DFT results

We ran DFT (PBEsol) on B substituting for Si in diamond cubic Si (Fd-3m) (1 in 32) and found that its lattice parameter a is 5.386 Å, its average distance from the dopant site to its 4 nearest neighbors is 2.056 Å and its per-atom volume change ΔV/V_0 is -2.960 %. When Cl at the N position (site 3 of 4) in ordered W0.5Mo0.5N (P3m1) (1 in every 16 substituted) is calculated with DFT (PBEsol), the lattice parameter a is 2.855 Å, the unit-cell edge length c is 11.54 Å, the average distance from the dopant site to its 6 nearest neighbors is 2.316 Å and the per-atom volume change ΔV/V_0 is 2.841 %. We ran DFT (PBEsol) on Bi at the Si position in thortveitite-type indium disilicate (1 in every 6 substituted) and found that its lattice parameter a is 6.604 Å, its cell parameter along the b axis is 8.875 Å, its unit-cell edge length c is 4.828 Å, its average distance from the dopant site to its 4 nearest neighbors is 2.071 Å and its per-atom volume change ΔV/V_0 is 3.693 %. When Ta substituting for Nb (next to 3 S and 3 Se) in NbMoSSe3 (P3m1) (16.7% Ta) is calculated with r2SCAN+D3(BJ), the lattice parameter a is 3.345 Å, the unit-cell edge length c is 25.52 Å, the average distance from the dopant site to its 6 nearest neighbors is 2.517 Å and the per-atom volume change ΔV/V_0 is 0.018 %. We ran DFT (r2SCAN) on ruthenium diboride (Pmmn) and found that its lattice parameter a is 2.869 Å, its cell parameter along the b axis is 4.647 Å, its unit-cell edge length c is 4.040 Å, its crystal density is 7.565 g/cm³, its mean NN distance is 1.932 Å and its shortest interatomic distance is 1.820 Å. In experiments on it, a = 2.867 Å (Quoted from Roof and Kempter, on the paper's own axes) and the density is 7.567 g/cm³ (X-ray). We ran DFT (PBEsol) on Se at the Cl position (site 4 of 4) in Ba2Zr6BCl17 (I4/m) (1 in every 17 substituted) and found that its lattice parameter a is 11.48 Å, its unit-cell edge length c is 9.962 Å, its average distance from the dopant site to its 2 nearest neighbors is 2.596 Å and its per-atom volume change ΔV/V_0 is 0.731 %. When Mo3Ag (P2/m) is calculated with DFT (r2SCAN), the lattice parameter a is 2.657 Å, the cell parameter along the b axis is 4.478 Å and the unit-cell edge length c is 5.506 Å. We ran DFT (PBE) on B substituting for C in LiC (Immm) (under -1.5% of biaxial strain in the (100) plane, 1 in 16) and found that its lattice parameter a is 3.674 Å, its cell parameter along the b axis is 4.757 Å, its unit-cell edge length c is 5.286 Å, its avg. dopant–NN distance is 1.370 Å and its per-atom volume change ΔV/V_0 is 0.497 %. We ran DFT (PBEsol) on V2N3 (P-3m1) and found that its lattice parameter a is 2.780 Å and its unit-cell edge length c is 6.195 Å. We ran DFT (PBEsol) on TaRuCo2 (P4/mmm) and found that its lattice parameter a is 3.697 Å and its unit-cell edge length c is 3.664 Å. We ran DFT (PBEsol) on scandium tantalate (I41md) and found that its lattice parameter a is 6.704 Å, its unit-cell edge length c is 6.253 Å, its crystal density is 6.851 g/cm³, its mean NN distance is 1.974 Å and its shortest interatomic distance is 1.912 Å. We ran DFT (PBE) on a slab model of the (111) surface of La3In (slab thickness of about 9 Å) and found that its lattice parameter a is 7.178 Å, its mean NN distance is 3.443 Å and its vertical height h between the lowest and highest atoms is 5.837 Å. We ran DFT (PBEsol) on CoAs2 (P21/c) and found that its lattice parameter a is 5.854 Å, its cell parameter along the b axis is 5.809 Å, its unit-cell edge length c is 5.912 Å, its crystal density is 7.688 g/cm³, its mean NN distance is 2.310 Å and its conventional-cell β is 116.2 degrees. When CoAs2 (P21/c) is measured, a = 5.911, b = 5.868, c = 5.959 Å (powder, on the paper's own axes) and the density is 7.49 g/cm³ (arsenopyrite, 298 K). When N at the C position (site 6 of 6) in PbSi5C6 (P3m1) (16.7% N doping) is calculated with DFT (PBEsol), the lattice parameter a is 3.077 Å, the unit-cell edge length c is 17.97 Å, the average distance from the dopant site to its 3 nearest neighbors is 1.841 Å and the per-atom volume change ΔV/V_0 is 7.194 %. We ran DFT (PBEsol) on VNbO4 (P21/c) and found that its lattice parameter a is 5.527 Å, its cell parameter along the b axis is 4.702 Å and its unit-cell edge length c is 5.538 Å. We ran rev-vdW-DF2 on ordered Sn0.5Ge0.5S0.5Se0.5 (P21/m) and found that its lattice parameter a is 4.299 Å, its cell parameter along the b axis is 3.983 Å, its unit-cell edge length c is 11.31 Å, its crystal density is 5.185 g/cm³, its mean NN distance is 2.558 Å and its conventional-cell β is 91.03 degrees. We ran DFT (r2SCAN) on KCdSb (P4/nmm) and found that its lattice parameter a is 4.821 Å and its unit-cell edge length c is 8.302 Å. Measurements on KCdSb (P4/nmm) find a = 4.778, c = 8.277 Å (tetragonal, powder XRD). When Sb at the Se position in Mg2SnZn3S3Se3 (P31m) (1 in every 9 substituted) is calculated with DFT (PBE), the lattice parameter a is 7.045 Å, the unit-cell edge length c is 7.016 Å, the average distance from the dopant site to its 4 nearest neighbors is 2.696 Å and the per-atom volume change ΔV/V_0 is 0.219 %. When Ga substituting for Sb in Cu2Sb (P4/nmm) (1 in 8) is calculated with DFT (r2SCAN), the lattice parameter a is 3.954 Å, the unit-cell edge length c is 6.063 Å, the average distance from the dopant site to its 9 nearest neighbors is 2.656 Å and the per-atom volume change ΔV/V_0 is -2.175 %. When MoSSe (P-3m1) is calculated with PBE+D3(BJ), the lattice parameter a is 3.212 Å, the unit-cell edge length c is 12.41 Å, the crystal density is 6.200 g/cm³, the mean NN distance is 2.444 Å and the mean interlayer distance is 6.205 Å. We ran DFT (PBEsol) on a (100) film of Y2Ni2Ge (about 8 Å thick (on the ordered crystal's own axes)) and found that its lattice parameter a is 5.215 Å, its cell parameter along the b axis is 8.316 Å, its mean NN distance is 2.546 Å and its vertical height h between the lowest and highest atoms is 6.216 Å. We ran DFT (r2SCAN) on 4H-zinc selenide and found that its lattice parameter a is 4.002 Å, its unit-cell edge length c is 13.11 Å, its crystal density is 5.271 g/cm³, its mean NN distance is 2.452 Å and its shortest interatomic distance is 2.451 Å. Measurements on ZnSe (cubic, F-43m) find a density of 5.26 g/cm³. We ran DFT (PBEsol) on WMoC2 (Pmm2) and found that its lattice parameter a is 2.820 Å, its cell parameter along the b axis is 2.897 Å and its unit-cell edge length c is 5.017 Å. When NiPdSi2 (P21) is calculated with DFT (r2SCAN), the lattice parameter a is 4.472 Å, the cell parameter along the b axis is 4.881 Å, the unit-cell edge length c is 4.665 Å, the crystal density is 7.224 g/cm³, the mean NN distance is 2.392 Å and the conventional-cell β is 92.49 degrees.